Calculated properties

CuPt-type In0.5Al0.5P, +2.25% strain applied along the [11-20] axis
functional: rev-vdW-DF2
calculated energy band gap: 1.22 eV
lab value: In0.5Al0.5P (zincblende random alloy, F-43m): smallest direct gap = 2.6 eV (film, low-temperature optical absorption)

ordered Zn0.5Cd0.5O (No. 123), P = 3 GPa
functional: PBEsol
D(EF): 0.051 states/eV per atom

GeSiO4 (C2221)
functional: PBE
remark: doubtful
average nearest-neighbour interatomic distance: 1.667 Å

CoNiGeSi (No. 4), ε_biax = +2% in the (001) plane
functional: r2SCAN
DOS within ~0.2 eV of EF: 0.477 states/eV per atom

AgCuAs2S2 (No. 26), -0.8% strain applied along the [100] axis
functional: PBEsol
a-axis length: 3.796 Å
unit-cell parameter b: 5.681 Å
c lattice constant: 11.50 Å
ρ_calc: 5.161 g/cm3
average nearest-neighbour interatomic distance: 2.299 Å
shortest Cu–neighbor distance in the first coordination shell: 2.262 Å

ordered AlAs0.5P0.5 (No. 156), (10-10) plane strained biaxially by +3%, remaining dimensions unchanged
functional: PBE
remark: without LO-TO splitting
highest phonon wavenumber at q = 0 (without LO–TO splitting): 377 cm⁻¹

rutile WO2 (No. 136), (001) plane strained biaxially by +2.4%, remaining dimensions unchanged
functional: PET-OMAD-S (machine-learned potential)
ΔE vs. the undeformed cell: 26.27 meV/atom
mean in-plane stress (negative in compression): 15.49 GPa

NbWSi (No. 189)
functional: PBEsol
bulk modulus K: 246 GPa

ordered In0.25Ga0.25Al0.5N (No. 187), P = 6 GPa
functional: PBE+D3(BJ)-ATM
effective mass of electrons: 0.19 m_e

MnSnNP (No. 156), -0.5% strain applied along the [1-100] axis
functional: PBEsol
volume per atom: 16.0 Å3/atom

I2O5 (No. 14), ε_biax = +3% in the (010) plane
functional: r2SCAN
calculated energy band gap: 3.23 eV

GeBi2S2Te2 (No. 166)
functional: rev-vdW-DF2
DOS within ~0.2 eV of EF: 0.047 states/eV per atom

Cs4H4Se3SO16 (No. 1), [100]–[010] shear strain: +6.75%
functional: PBEsol
effective mass of electrons: 0.75 m_e

Zn5S2Se3 (I-4m2), +1.5% biaxial strain in the (100) plane
functional: PBE
harmonic mean of the directional hole effective masses: 0.270 m_e
ΔE vs. the undeformed cell: 3.401 meV/atom
mean in-plane stress (negative in compression): 1.735 GPa

ordered InTe0.5Se0.5 (No. 160)
functional: r²SCAN+D3(BJ)
calculated Eg (direct): 0.581 eV

delta-HfN, ε_biax = +1.5% in the (001) plane
functional: MACE-MPA-0 (machine-learned potential)
ΔE vs. the undeformed cell: 8.516 meV/atom
mean in-plane stress (negative in compression): 7.531 GPa

ordered Ta0.25Nb0.75Bi (No. 25), uniaxial ε_[001] = +2%, ε⊥ = 0
functional: PBE
ΔE vs. the undeformed cell: 3.376 meV/atom
stress along the uniaxial loading direction (positive for tension): 2.434 GPa

Pb2FeTaO6 (No. 225)
functional: PBE+U
a-axis length: 8.070 Å

Si5C3 (No. 8), ε_biax = -2.4% in the (001) plane
functional: r2SCAN
volume per atom: 12.3 Å3/atom

LaCaAlTiO6 (No. 216)
functional: LDA
formation energy per atom: -3.58 eV per atom

InP, (001) plane strained biaxially by +2%, remaining dimensions unchanged
functional: GFN1-xTB (tight binding)
remark: without LO-TO splitting
highest phonon wavenumber at q = 0 (without LO–TO splitting): 311 cm⁻¹
lab value: unstrained InP (zinc blende, F-43m): highest zone-centre phonon = 305 cm⁻¹ (single crystal, 300 K, Raman scattering)

VTiSi (No. 216)
functional: r2SCAN
remark: doubtful
volume per atom: 18.2 Å3/atom

Hf3Ni3Sb4 (No. 220)
functional: PBE
volume per atom: 18.7 Å3/atom

LaReFe9Co2 (Imm2)
functional: PBE
total magnetic moment per atom: 1.64 μB per atom

PdPt3 (No. 47)
functional: PET-OMat-S (machine-learned potential)
isotropic shear modulus μ (Hill approximation): 39.79 GPa
E_Hill: 112.7 GPa
νH: 0.416
polycrystalline longitudinal sound velocity: 3.870 km/s
vt (polycrystal): 1.466 km/s
elastic Debye temperature θD: 198.6 K

zinc-blende ZnS (F-43m)
functional: LDA
volume per atom: 18.5 Å3/atom
lab value: volume = 20.51 Å³/atom (diffraction)

simple cubic Bi (Pm-3m)
functional: vdW-DF-cx
calculated energy band gap: 0.00 eV
lab value: Bi (phase not stated): band gap = 0.8 eV (monolayer, planar honeycomb bonded to SiC(0001), topologically nontrivial gap)

SrNdNiO4 (No. 63)
functional: PBE+U
formation energy per atom: -2.63 eV per atom

CoAl (R-3m)
functional: PBE
ρ_calc: 5.771 g/cm3
average nearest-neighbour interatomic distance: 2.492 Å
a-axis length: 2.714 Å
c lattice constant: 11.63 Å
minimum Co–neighbor distance d_min: 2.492 Å
lab value: Co0.4989Al0.4989 (alloy, B2, Pm-3m): density = 6000 kg/m³ (polycrystal)

ordered Hf0.5Zr0.25Ti0.25Se2 (No. 164), ε_biax = -2.4% in the (0001) plane
functional: rev-vdW-DF2
volume per atom: 23.3 Å3/atom

TaZrSi2 (No. 166), in the TaNbSi2 lattice
functional: revPBE
calculated energy band gap: 0.00 eV

MgLa2TiO6 (No. 14), uniaxial ε_[100] = +3%, ε⊥ = 0
functional: rVV10
calculated energy band gap: 3.03 eV